With DFT-PBE, we obtain for YTiO3 in No. 221 an incompressibility of 190 GPa. Measurements on YTiO3 (orthorhombic perovskite (GdFeO3 type), Pnma) find a bulk modulus of 163 GPa (295 K, synchrotron powder XRD in diamond-anvil cell). Calculations on Heusler MnFe2Al in No. 225 with MACE-MPA-0 (machine-learned potential) yield an incompressibility of 177 GPa. Calculations on Ta2Nb3CN4 in No. 8 with PET-MAD-S 1.6 (machine-learned potential) yield an incompressibility of 263 GPa. With SevenNet-0 (machine-learned potential), we obtain for Mg2CuCd in Fm-3m an incompressibility of 62 GPa. Calculations on ordered Sn0.5Ge2.5N4 in No. 166 with PET-OMat-S+D3(BJ) (machine-learned potential) yield an incompressibility of 205 GPa. With Stillinger-Weber (force field), we obtain for ordered CdS0.25Te0.75 in No. 25 (on the lattice of Hg4STe3) an incompressibility of 47 GPa. With rVV10, we obtain for WSe2 in No. 160 (on the lattice of WS2) an incompressibility of 116 GPa. Experimentally, unstrained WSe2 (P63/mmc) has a bulk modulus of 72 GPa. With MACE-MPA-0+D3(BJ) (machine-learned potential), we obtain for LaGaB2O6 in No. 146 an incompressibility of 102 GPa. Calculations on YInN2 in No. 123 with DFT-PBEsol yield an incompressibility of 166 GPa. With PET-OMat-S (machine-learned potential), we obtain for InGa2As2Sb in Imm2 an incompressibility of 49 GPa. Calculations on HfC in No. 194 (started as NiAs type) with DFT-PBEsol yield an incompressibility of 228 GPa. Experimentally, HfC (B1 NaCl, Fm-3m) has a bulk modulus of 242 GPa (298 K). With SevenNet-0 (machine-learned potential), we obtain for InGaAlN3 in No. 107 an incompressibility of 165 GPa. With DFT (LDA), we obtain for CdAl3 in No. 187 an incompressibility of 79 GPa. With SevenNet-l3i5 (machine-learned potential), we obtain for LuYSi2O7 in No. 15 an incompressibility of 146 GPa. With DFT-PBE, we obtain for ScInAlN3 in No. 164 an incompressibility of 198 GPa. Calculations on In6N5P in No. 8 with GFN1-xTB (tight binding) yield an incompressibility of 72 GPa. Calculations on ordered In0.5Ga0.5P0.5Sb0.5 in No. 156 with DFT-PBE yield an incompressibility of 51 GPa. With DFT-PBEsol, we obtain for TiNb2CN2 in P3m1 an incompressibility of 311 GPa. With PET-OMat-S (machine-learned potential), we obtain for WMoB in P3m1 an incompressibility of 261 GPa. Calculations on Fe4CoPt5 in P4/mmm with EAM (force field) yield an incompressibility of 217 GPa. With PET-OMat-S (machine-learned potential), we obtain for antiperovskite Cr3GaN an incompressibility of 196 GPa. With DFT-PBE, we obtain for ZnSiN2 in R3m an incompressibility of 168 GPa. Calculations on antifluorite Mg2Pb with DFT-r2SCAN yield an incompressibility of 41 GPa. In the lab, it shows a bulk modulus of 38.6 GPa. With DFT-r2SCAN, we obtain for ordered Hf0.5Ti0.5N in No. 59 an incompressibility of 275 GPa. With DFT-PBE, we obtain for Co3HgC in No. 221 an incompressibility of 211 GPa. With PET-OMat-S (machine-learned potential), we obtain for ordered Ga0.5Al1.5BP3 in No. 157 an incompressibility of 96 GPa. Calculations on AlGa5N6 in No. 8 with GFN1-xTB (tight binding) yield an incompressibility of 98 GPa. With DFT-PBEsol, we obtain for TaVCN in No. 156 an incompressibility of 322 GPa. With PBE+U+D3(BJ), we obtain for Mg5ZnO6 in No. 123 an incompressibility of 162 GPa. With PET-OMAD-S (machine-learned potential), we obtain for Hf5Al2C3 in No. 166 an incompressibility of 139 GPa. With MEAM (force field), we obtain for Co5Pd in No. 38 an incompressibility of 237 GPa. Calculations on PtPdBr8 in No. 44 with RPBE yield an incompressibility of 15 GPa.